Computed values

NbPS4 (I-4, No. 82) by r2SCAN (remark: without LO-TO splitting) → highest phonon wavenumber at q = 0 (without LO–TO splitting) 442 cm^-1
nickel bromide (NiBr2) (P42/mnm, No. 136), on the lattice of CrBr2 by rev-vdW-DF2 (remark: without LO-TO splitting) → highest phonon wavenumber at q = 0 (without LO–TO splitting) 205 cm^-1
InN3Y2 (P-3m1, No. 164) by PBEsol (remark: without LO-TO splitting) → highest phonon wavenumber at q = 0 (without LO–TO splitting) 561 cm^-1
4H-germanium, +1.8% shear strain between [1-100] and [11-20] by r2SCAN (remark: without LO-TO splitting) → highest phonon wavenumber at q = 0 (without LO–TO splitting) 301 cm^-1; vs lab value: unstrained Ge (diamond, Fd-3m): highest zone-centre phonon 300.6 cm⁻¹ (Raman)
ordered HfS0.5Se1.5 (P3m1, No. 156), -2% biaxial strain in the (0001) plane by r²SCAN+rVV10 (remark: without LO-TO splitting) → highest phonon wavenumber at q = 0 (without LO–TO splitting) 320 cm^-1
indium arsenide (InAs), -1.5% biaxial strain in the (001) plane by GFN1-xTB (tight binding) (remark: without LO-TO splitting) → highest phonon wavenumber at q = 0 (without LO–TO splitting) 234 cm^-1; vs lab value: unstrained InAs (F-43m): highest zone-centre phonon 221.8 cm⁻¹ (polycrystal, 295 K, micro-Raman)
fluorite-type SiO2 (Fm-3m) by PBE (remark: without LO-TO splitting) → highest phonon wavenumber at q = 0 (without LO–TO splitting) 602 cm^-1; vs lab value: SiO2 (rutile (stishovite), P42/mnm): highest zone-centre phonon 967 cm⁻¹ (Raman scattering)
half-Heusler AuMgSn, at 6 GPa by PET-MAD-S 1.6 (machine-learned potential) (remark: without LO-TO splitting) → highest phonon wavenumber at q = 0 (without LO–TO splitting) 246 cm^-1
α-germanium telluride (R3m, No. 160), +3% biaxial strain in the (0001) plane by PBE (remark: without LO-TO splitting) → highest phonon wavenumber at q = 0 (without LO–TO splitting) 119 cm^-1; vs lab value: unstrained GeTe (rhombohedral ferroelectric, R3m): highest zone-centre phonon 127 cm⁻¹ (Raman scattering)
Cd2ZnS2Se (P3m1) by Stillinger-Weber (force field) (remark: without LO-TO splitting) → highest phonon wavenumber at q = 0 (without LO–TO splitting) 439 cm^-1
antiperovskite CFe3Ga by PBEsol (remark: without LO-TO splitting) → highest phonon wavenumber at q = 0 (without LO–TO splitting) 697 cm^-1
L12 AgCu3 (Pm-3m, No. 221), +1% biaxial strain in the (001) plane by PBEsol (remark: without LO-TO splitting) → highest phonon wavenumber at q = 0 (without LO–TO splitting) 233 cm^-1
Cd3Hg3Se8Zn2 (Cmm2, No. 35), +1.6% biaxial strain in the (001) plane by PBEsol (remark: without LO-TO splitting) → highest phonon wavenumber at q = 0 (without LO–TO splitting) 204 cm^-1
Ge4ScSn3 (Pm-3m, No. 221) by LDA (remark: without LO-TO splitting) → highest phonon wavenumber at q = 0 (without LO–TO splitting) 213 cm^-1
ZrSi (Cmmm) by PBE (remark: without LO-TO splitting) → highest phonon wavenumber at q = 0 (without LO–TO splitting) 318 cm^-1
Co2GeS2Se (P21) by PET-OMat-S (machine-learned potential) (remark: without LO-TO splitting) → highest phonon wavenumber at q = 0 (without LO–TO splitting) 360 cm^-1
CaF2-type cobalt disilicide, -1% biaxial strain in the (111) plane by SevenNet-l3i5 (machine-learned potential) (remark: without LO-TO splitting) → highest phonon wavenumber at q = 0 (without LO–TO splitting) 308 cm^-1
LiCuIn2Se4 (I-4), -3.6% biaxial strain in the (001) plane by LDA (remark: without LO-TO splitting) → highest phonon wavenumber at q = 0 (without LO–TO splitting) 442 cm^-1
AgAlCu2 (P-3m1, No. 164) by PET-OMat-S (machine-learned potential) (remark: without LO-TO splitting) → highest phonon wavenumber at q = 0 (without LO–TO splitting) 305 cm^-1
CoNiPt (P3m1, No. 156) by MACE-MPA-0 (machine-learned potential) (remark: without LO-TO splitting) → highest phonon wavenumber at q = 0 (without LO–TO splitting) 248 cm^-1
MoSeTe (R3m), +6.75% shear strain between [1-100] and [11-20] by PET-OMat-S+D3(BJ) (machine-learned potential) (remark: without LO-TO splitting) → highest phonon wavenumber at q = 0 (without LO–TO splitting) 320 cm^-1
Co2NiRuSi8 (Cmmm, No. 65) by PET-OMat-S (machine-learned potential) (remark: without LO-TO splitting) → highest phonon wavenumber at q = 0 (without LO–TO splitting) 348 cm^-1
B7N6P (I-4m2, No. 119) by PET-OMAD-S (machine-learned potential) (remark: without LO-TO splitting) → highest phonon wavenumber at q = 0 (without LO–TO splitting) 1189 cm^-1
barium titanate (BaTiO3) (Amm2, No. 38), +2.4% biaxial strain in the (100) plane by PBEsol (remark: without LO-TO splitting) → highest phonon wavenumber at q = 0 (without LO–TO splitting) 553 cm^-1; vs lab value: unstrained BaTiO3 (Amm2): highest zone-centre phonon 532 cm⁻¹ (Raman scattering)